Crystal	Symmetry	System	Functional	Remark	Volume [Å³/atom]	experimental value
Ni6HfAl	No. 187	-	DFT-r2SCAN	-	11.8	-
Be3Zn2S3Se2	No. 160	-	DFT-r2SCAN	-	17.7	-
AuAlSeS	No. 3	-	DFT-r2SCAN	-	20.3	-
Ba2SrNiO4	No. 15	-	DFT-HSE06	-	17.5	-
CsK3AuCl3	No. 221	-1.5% (111) biaxial strain	DFT-PBEsol	-	34.8	-
LaMg2Zn2	No. 12	-	MACE-MPA-0 (machine-learned potential)	doubtful: it relaxed to a cell whose proportions differ from the given one's by over 8%	23.9	-
Cu3S2	No. 155	-	HISS	-	15.6	-
sulfuryl dichloride	No. 43	P = 2 GPa	r2SCAN+D3(BJ)	-	18.6	-
Li2Ag2TiS4	No. 121	-	rev-vdW-DF2	-	20.6	-
SrMgTi2SnO8	No. 8	-	DFT-HSE06	-	12.6	-
Bi4Sb2S3	No. 164	-	PET-OMat-S+D3(BJ) (machine-learned potential)	-	28.0	-
PtAl4	No. 166	-	BEEF-vdW	-	16.1	-
Rb2PdAs2	No. 63	-	DFT-PBEsol	-	29.9	-
GaAl3As2Sb2	P3m1	-	DFT (LDA)	-	25.3	-
CdHgO2	No. 123	-	DFT-PBEsol	-	13.5	CdHgO2 (C2/m): volume = 15.04 Å³/atom (diffraction)
double perovskite Ba2ZnMoO6	-	-	DFT-PBEsol	-	13.1	-